ScMgRbCl$_6$ (space group P312) | r2SCAN+rVV10 | atomic volume: 29 A^3/atom
VLiCdO$_4$ (space group Cmcm), at 5 GPa | DFT (PBEsol) | atomic volume: 12 A^3/atom
MoTiTe$_4$ (space group P-6m2) | DFT-LDA | atomic volume: 24 A^3/atom
LiCu2Si (space group Fm-3m) | AM05 | atomic volume: 11 A^3/atom; vs lab value: volume = 12.04 Å³/atom (diffraction)
InNaRb$_2$Cl$_4$ (space group P2/m) | r2SCAN meta-GGA | atomic volume: 32 A^3/atom
Ni$_4$Se$_3$O (space group I-42m) | r2SCAN meta-GGA | atomic volume: 16 A^3/atom
orthorhombic VInO$_4$, +1.5% biaxial strain in the (100) plane | DFT (PBEsol) | atomic volume: 14 A^3/atom; vs lab value: unstrained VInO4 (Cmcm): volume = 13.53 Å³/atom (diffraction)
ZnTiO3 (space group Cmc21), +1.5% uniaxial strain along [010] | DFT (PBEsol) | atomic volume: 11 A^3/atom
Al$_2$Ag$_2$Se$_3$Te (space group C2), -3% biaxial strain in the (001) plane | PET-OMAD-S (machine-learned potential) | atomic volume: 25 A^3/atom
Sc$_3$As$_2$ (space group R-3m) | PET-OMAD-S (machine-learned potential) | atomic volume: 22 A^3/atom; vs lab value: Sc3As2 (Pnma): volume = 20.49 Å³/atom (diffraction)
AgNi$_3$ (space group Pm-3m) | SevenNet-0 (machine-learned potential) | atomic volume: 13 A^3/atom
MoMn2Pt (space group C2/m) | DFT (PBEsol) | atomic volume: 13 A^3/atom
K4CdAs2 (space group R-3m) | DFT-LDA | atomic volume: 35 A^3/atom; vs lab value: volume = 38.42 Å³/atom (diffraction)
K3TaSeTe3 (space group R3m), +0.8% uniaxial strain along [1-100] | MACE-MPA-0 (machine-learned potential) | atomic volume: 40 A^3/atom
Cd2HgZnSe3S (space group Pmm2), -2.4% biaxial strain in the (001) plane | DFT-LDA | atomic volume: 25 A^3/atom
B$_2$AsP (space group P3m1), 3 + 3 superlattice | DFT (PBEsol) | atomic volume: 13 A^3/atom
SnRb$_2$Cl$_6$ (space group P-3m1) | PET-MAD-S 1.6 (machine-learned potential) | atomic volume: 29 A^3/atom; vs lab value: SnRb2Cl6 (Fm-3m): volume = 28.94 Å³/atom (diffraction)
Zn$_2$RuNb (space group P4/mmm) | DFT (PBEsol) | atomic volume: 14 A^3/atom
Cu$_2$MgGeTe$_4$ (space group I-42m), at 4 GPa | DFT-LDA | atomic volume: 26 A^3/atom
PbNa$_2$Br$_4$ (space group Cmmm) | DFT (PBEsol) | atomic volume: 31 A^3/atom
GaAuMg$_4$ (space group I422) | AM05 | atomic volume: 20 A^3/atom
WZn$_2$CdAs$_4$ (space group I-42m) | HISS | atomic volume: 24 A^3/atom
CoZnTi$_4$N$_2$ (space group Amm2), -2.4% biaxial strain in the (010) plane | HISS | atomic volume: 11 A^3/atom
InScN$_2$ (space group R-3m), at 6 GPa | PET-OMAD-S (machine-learned potential) | atomic volume: 11 A^3/atom
Hf2B (space group R-3m) | PET-OMAD-S (machine-learned potential) | atomic volume: 16 A^3/atom
Hg$_3$BeTeS$_3$ (space group R3m) | r2SCAN+SOC | atomic volume: 25 A^3/atom
Fe5Al4Si (space group P4/mmm) | SevenNet-0 (machine-learned potential) | atomic volume: 12 A^3/atom
double perovskite NbScBa$_2$O$_6$ (space group Fm-3m) | MACE-MPA-0 (machine-learned potential) | atomic volume: 14 A^3/atom
wurtzite BSb | r2SCAN+D3(BJ) | atomic volume: 18 A^3/atom
PtHf$_2$S$_6$ (space group P-3m1), +1% uniaxial strain along [11-20] | r2SCAN+D3(BJ) | atomic volume: 21 A^3/atom
Ga$_5$P$_3$As$_2$ (space group Cm), at 2 GPa | r2SCAN meta-GGA | atomic volume: 21 A^3/atom
CdCaSe$_2$ (space group P4/mmm) | r2SCAN meta-GGA | atomic volume: 25 A^3/atom